Computed values

Task: estimate the HISS result for the Sn_{P} defect (next to 2 Al and 2 B) in orthorhombic Al3BP3As (Pmm2, #25) (site fraction 1/12).
Answer: theoretical maximum gap around the Fermi energy 0.745 eV, theoretical energy separation between the highest filled and lowest empty states 0.745 eV, total spin magnetic moment of the cell 1 μB and maximum spin magnetic moment on a single atom 0.140 μB

Q: What does DD-r2SCANH give for the Na_{Li} defect in trigonal Li2H6PtO6 (P-3, #147) (site fraction 1/6)?
A: The theoretical maximum gap around the Fermi energy is 5.640 eV and the theoretical energy separation between the highest filled and lowest empty states is 5.640 eV.

Q: What does vdW-DF give for S substituting for O (next to 2 Al) in Sr3Al2O6 (I4/mmm) (1 in 24)?
A: The theoretical maximum gap around the Fermi energy is 1.675 eV and the theoretical energy separation between the highest filled and lowest empty states is 1.675 eV.
Measurements on undoped Sr3Al2O6 (Pa-3) find a band gap of 6.3 eV.

Q: What does MGGAC give for orthorhombic In2PAs (I212121, #24)?
A: The theoretical maximum gap around the Fermi energy is 1.352 eV and the theoretical energy separation between the highest filled and lowest empty states is 1.352 eV.

Q: What does optB86b-vdW give for the S_{O} defect (1-fold site) in monoclinic AgCrO3F (C2/m, #12) (site fraction 1/12)?
A: The theoretical maximum gap around the Fermi energy is 1.031 eV and the theoretical energy separation between the highest filled and lowest empty states is 1.031 eV.

Q: What does vdW-DF2 give for the As_{N} defect in rhombohedral Lu2C3N6 (R32, #155) (site fraction 1/18)?
A: The theoretical maximum gap around the Fermi energy is 2.505 eV and the theoretical energy separation between the highest filled and lowest empty states is 2.505 eV.

Task: estimate the HSE06+D3(BJ) result for the neutral Nb_{I} defect in trigonal niobium vanadium iodide (NbVI6) (P-31m, #162) (24-atom supercell).
Answer: theoretical maximum gap around the Fermi energy 1.069 eV, theoretical energy separation between the highest filled and lowest empty states 1.069 eV, total spin magnetic moment of the cell 6 μB and maximum spin magnetic moment on a single atom 2.720 μB

Q: What does HSE give for the F_{O} defect in tetragonal BiSeO (I4/mmm, #139) (site fraction 1/10)?
A: The theoretical maximum gap around the Fermi energy is 0.959 eV and the theoretical energy separation between the highest filled and lowest empty states is 0.000 eV.

Task: estimate the GGA-PBEsol result for the neutral Na_{i} defect in elpasolite Cs2NaSbCl6 (30-atom supercell).
Answer: theoretical maximum gap around the Fermi energy 2.045 eV and theoretical energy separation between the highest filled and lowest empty states 0.527 eV

Task: estimate the MVS result for the neutral Pt_{S} defect in monoclinic SnPt2S2Se4 (C2/m, #12) (27-atom supercell).
Answer: theoretical maximum gap around the Fermi energy 1.115 eV and theoretical energy separation between the highest filled and lowest empty states 1.115 eV

Q: What does r2SCAN+D3(BJ)-ATM give for the neutral Va_{Te} defect (site 2 of 4) in a sheet of WMo3Se4Te4 (72-atom supercell)?
A: The theoretical maximum gap around the Fermi energy is 1.045 eV and the theoretical energy separation between the highest filled and lowest empty states is 1.045 eV.

Task: estimate the HISS result for the Ga_{Al} defect (site 3 of 3) in orthorhombic InAl3PAs3 (Pmm2, #25) (site fraction 1/12).
Answer: theoretical maximum gap around the Fermi energy 2.150 eV and theoretical energy separation between the highest filled and lowest empty states 2.150 eV

Task: estimate the GGA-PBEsol result for the Cs_{Rb} defect in tetragonal rubidium mercury tin telluride (Rb2HgSnTe4) (I-42m, #121) (site fraction 1/8).
Answer: theoretical maximum gap around the Fermi energy 0.480 eV and theoretical energy separation between the highest filled and lowest empty states 0.480 eV

Task: estimate the DD-RSH-CAM result for the neutral F_{i} defect in cubic rubidium magnesium cadmium fluoride (Rb2MgCdF6) (Fm-3m, #225) (30-atom supercell) (remark: doubtful).
Answer: theoretical maximum gap around the Fermi energy 8.205 eV

Task: estimate the HSE result for the N_{O} defect (6-fold site) in tetragonal barium nickel tin oxide (BaNi2Sn2O7) (I4/mmm, #139) (site fraction 1/14) (remark: not the ground state).
Answer: theoretical maximum gap around the Fermi energy 1.565 eV, theoretical energy separation between the highest filled and lowest empty states 0.000 eV, total spin magnetic moment of the cell 7 μB and maximum spin magnetic moment on a single atom 1.706 μB

Task: estimate the HSE03 result for the neutral Al_{Ga} defect (site 1 of 4) in orthorhombic gallium aluminum antimonide (Ga5Al3Sb8) (Cmm2, #35) (32-atom supercell).
Answer: theoretical maximum gap around the Fermi energy 1.064 eV and theoretical energy separation between the highest filled and lowest empty states 1.064 eV

Task: estimate the r²SCAN result for rhombohedral indium gallium nitride (InGa3N4) (R3m, #160).
Answer: theoretical maximum gap around the Fermi energy 0.911 eV and theoretical energy separation between the highest filled and lowest empty states 0.911 eV
In the lab, In0.25Ga0.75N (alloy, wurtzite, P63mc) shows a band gap of 2.71 eV (film, spectroscopic ellipsometry).

Q: What does HSE give for the Pt_{Sn} defect in chalcopyrite CdSnP2 (site fraction 1/8)?
A: The theoretical maximum gap around the Fermi energy is 0.247 eV and the theoretical energy separation between the highest filled and lowest empty states is 0.000 eV.
As measured, undoped CdSnP2 (chalcopyrite, I-42d) has a band gap of 1.17 eV (298 K, direct).

Task: estimate the HSE result for the neutral Va_{Se} defect (site 3 of 5) in monoclinic Cd4Hg2Se5Te (Cm, #8) (36-atom supercell).
Answer: theoretical maximum gap around the Fermi energy 1.083 eV and theoretical energy separation between the highest filled and lowest empty states 1.083 eV

Task: estimate the r2SCAN+D3(BJ) result for the neutral Va_{Ti} defect (site 1 of 2) in monoclinic Ti3SiO8 (P2/m, #10) (48-atom supercell) (remark: doubtful: the moment doesn't fit the electron count, so bands are partly filled on this k-mesh).
Answer: theoretical maximum gap around the Fermi energy 1.612 eV and theoretical energy separation between the highest filled and lowest empty states 0.000 eV

Task: estimate the GGA-PBEsol result for KIrS2 (R-3m).
Answer: theoretical maximum gap around the Fermi energy 1.127 eV and theoretical energy separation between the highest filled and lowest empty states 1.127 eV

Q: What does HSE give for the neutral Zn_{Cd} defect (site 2 of 3) in triclinic cadmium mercury zinc telluride (Cd3Hg2ZnTe6) (P1, #1) (36-atom supercell)?
A: The theoretical maximum gap around the Fermi energy is 1.073 eV and the theoretical energy separation between the highest filled and lowest empty states is 1.073 eV.

Q: What does HSE give for the neutral Va_{S} defect (next to 3 Cd and 1 Zn) in triclinic Cd4Zn2S3Te3 (P1, #1) (24-atom supercell)?
A: The theoretical maximum gap around the Fermi energy is 1.470 eV and the theoretical energy separation between the highest filled and lowest empty states is 1.470 eV.

Q: What does HSE give for As substituting for Te (site 2 of 2) in Zn2SeTe (Pmm2) (16.7% As)?
A: The theoretical maximum gap around the Fermi energy is 1.266 eV and the theoretical energy separation between the highest filled and lowest empty states is 0.000 eV.
When undoped ZnSe0.5Te0.5 (alloy, F-43m) is measured, the band gap is 2.12 eV.